Calculated properties

[r2SCAN+D3(BJ)] hexagonal silver cadmium nitride (AgCdN) (P-6m2): calculated VBM–CBM gap = 0.00 eV
[PBEsol0] LiNa2CuSe2 (P-6m2): calculated VBM–CBM gap = 2.15 eV
[HSE] CrMoO6, sheet: calculated VBM–CBM gap = 2.47 eV
[GGA-PBE] tetragonal gadolinium cobalt boride (GdCo₄B₄) (P4₂/nmc), uniaxially strained by +1.2% along [110]: calculated VBM–CBM gap = 0.00 eV
[HSE06@PBE] rhombohedral ordered Sn₀.₇₅Si₀.₂₅O₂ (R-3), -3% equibiaxial strain in (10-10): calculated VBM–CBM gap = 2.99 eV
[RPBE] rhombohedral barium iridium manganese oxide (Ba₃IrMn₂O₉) (R3m): calculated VBM–CBM gap = 0.00 eV
[LDA (VWN)] tetragonal ordered Hf₀.₂Zr₀.₈O₂ (I4/m), +0.5% equibiaxial strain in (100): calculated VBM–CBM gap = 3.17 eV
[DFT-LDA] r-BN (R3m): calculated VBM–CBM gap = 3.95 eV [measured: optical gap = 5.95 eV (3-layer polytype, 8 K, micro-photoluminescence)]
[HSE] tetragonal ordered Sc₀.₅In₀.₅N (P4/mmm): calculated VBM–CBM gap = 1.53 eV
[DFT-LDA] orthorhombic gallium aluminum nitride (Ga₂AlN₃) (Imm2): calculated VBM–CBM gap = 2.29 eV [measured: Ga2AlN3 (alloy, P63mc): band gap = 4.09 eV (film, photoluminescence peak)]
[WC] tetragonal PbSnSeTe (P4/mmm), +2.4% equibiaxial strain in (001): calculated VBM–CBM gap = 0.00 eV
[DFT-LDA] cubic Cd₂MoSiO₆ (Fm-3m): calculated VBM–CBM gap = 0.00 eV
[r2SCAN+D3(BJ)] Bi₄Sb₂Te₉, ultrathin sheet, under an in-plane biaxial strain of +1%: calculated VBM–CBM gap = 0.97 eV
[GLLB-SC] Cs3Sb (P63/mmc): calculated VBM–CBM gap = 1.90 eV [measured: Cs3Sb (phase not stated): band gap = 1.6 eV (direct)]
[HSE06@PBE] ferroelectric LiNbO₃, +2% [11-20] uniaxial strain, lateral dimensions fixed: calculated VBM–CBM gap = 5.36 eV [measured: unstrained LiNbO3 (R3c): band gap = 4.19 eV (ultraviolet reflectivity)]
[PBE0@PBE] monoclinic Zr₂N₂O (P2₁/m), -1.5% equibiaxial strain in (001): calculated VBM–CBM gap = 2.83 eV
[PBE+D3] B1 ZnO: calculated VBM–CBM gap = 0.85 eV [measured: ZnO (hexagonal): band gap = 3.3 eV (298 K, direct, approximate)]
[GGA-PBEsol] tetragonal CuIn₂AsS₂ (I-4m2), same cell size and shape as CuIn₂SbS₂: calculated VBM–CBM gap = 0.00 eV
[HSE06@PBE] orthorhombic WHfSi₂O₈ (Imm2), +1% equibiaxial strain in (001): calculated VBM–CBM gap = 1.40 eV
[PBE0@PBE] InAlP2 (P3m1): calculated VBM–CBM gap = 2.86 eV [measured: In0.5Al0.5P (zincblende random alloy, F-43m): smallest direct gap = 2.6 eV (film, low-temperature optical absorption)]
[GGA-PBEsol] rhombohedral magnesium aluminum tin oxide (MgAl₂SnO₆) (R32): calculated VBM–CBM gap = 1.60 eV
[r²SCAN] cubic hafnium tin oxide (Hf₃SnO₈) (P-43m): calculated VBM–CBM gap = 4.70 eV
[HSEsol] tetragonal lanthanum yttrium aluminum oxide (La₂YAlO₆) (P4/mmm): calculated VBM–CBM gap = 3.23 eV
[DFT-LDA] Na5LiSe6 (P-62m), -1.6% uniaxial strain along [001]: calculated VBM–CBM gap = 0.00 eV